Computed values

| compound | symmetry | functional | remark | result | observed |
|---|---|---|---|---|---|
| B2 Ce1 Co3 | P6/mmm | r2SCAN+D3 | - | magnetization M 0.00 μB per atom | - |
| α-MoO3 | Pnma | vdW-DF-cx | - | heat of formation -1.96 eV/atom | formation enthalpy -180.3 kcal/mol (orthorhombic MoO3 type, 298 K) |
| tetragonal Mn$_2$Sb | P4/nmm, #129 | DFT (r2SCAN) | - | atomization energy per atom 3.16 eV/atom | - |
| europium vanadium oxide (EuVO$_4$) | I4$_1$/amd, #141 | PBE+D3 | - | average volume per atom 14.1 Å³ per atom | - |
| beta-Mg$_2$Si | - | DFT (r2SCAN) | without LO-TO splitting | ω$_{max}$(Γ) 284 cm⁻¹ | highest zone-centre phonon 266.9 cm⁻¹ (300 K, infrared-active TO mode) |
| chalcopyrite ZnGeAs$_2$ | I$\bar{4}$2d, #122 | optB86b-vdW | - | heat of formation -0.14 eV/atom | formation enthalpy -73.2 kJ/mol, or -0.19 eV/atom |
| scheelite-type SrWO$_4$ | - | PBE+D3 | - | highest zone-center phonon frequency with LO-TO splitting 906 cm⁻¹ | - |
| Mo | Im$\bar{3}$m, #229 | DFT (r2SCAN) | - | C33 495 GPa; C44 106 GPa; C66 106 GPa | C44 108.9 GPa (bcc, 298 K) |
| hexagonal Sc$_3$In | P6$_3$/mmc, #194 | RPBE | - | longitudinal sound speed 5.02 km s⁻¹; transverse speed of sound 2.94 km s⁻¹; θ$_D$ 335 K | Debye temperature 343 K (from elastic constants, sound velocity) |
| yttrium iron oxide (Y$_3$Fe$_5$O$_{12}$) | Ia$\bar{3}$d, #230 | DFT-LDA | - | lattice parameter along the a axis 12.087 Å | a = 12.38 Å (garnet, undoped) |
| cubic Laves phase YFe$_2$ | - | PET-OMATPES (a learned potential that was trained on r2SCAN), at its own relaxed structure and not DFT's | - | average volume per atom 16.6 Å³ per atom | - |
| B2 TiCo | Pm$\bar{3}$m, #221 | r2SCAN, at 300 K with vibrations | - | average volume per atom 13.4 Å³ per atom | - |